Calculated properties

1. ordered CuIn₀.₅Ga₀.₅O₂ (P3̄m1, No. 164): DFT (PBE) atomic volume 12.9 Å3/atom
2. LiCoPO₄(100) surface (I4̄, No. 82), 7.1 Å thick layer: DFT (PBEsol) net magnetic moment μ 0.43 μB/atom
3. IrPtPd₂Si₄ (Pm, No. 6): PET-MAD-S 1.6 (machine-learned potential) formation energy -0.65 eV/atom
4. KZnF₃ fluoroperovskite: DFT (PBE) atomic volume 14.1 Å3/atom; vs observed: volume = 13.29 Å³/atom (diffraction)
5. NaGeNO (Pca2₁, No. 29): DFT (PBEsol) lattice constant a 5.616 Å, b 7.430 Å, unit-cell edge length c 5.050 Å, theoretical density 3.960 g cm⁻³, ⟨dNN⟩ 1.912 Å, shortest interatomic distance d_min 1.751 Å
6. CsCl-type ScCd(110) surface, 9.9 Å thick layer: DFT (PBEsol) average DOS within approximately ±0.2 eV of the Fermi level 1.428 states/eV per atom
7. YSc4N5 (R-3m), C substituting for N (site 3 of 3), 6.67% C: DFT (PBEsol) lattice constant a 3.230 Å, unit-cell edge length c 39.47 Å, average distance from the dopant site to its 6 nearest neighbors 2.286 Å, volume change per atom 0.771 %
8. Cd8SSeTe6 (Pmm2): MACE-MPA-0+D3(BJ) (machine-learned potential) atomic volume 32.8 Å3/atom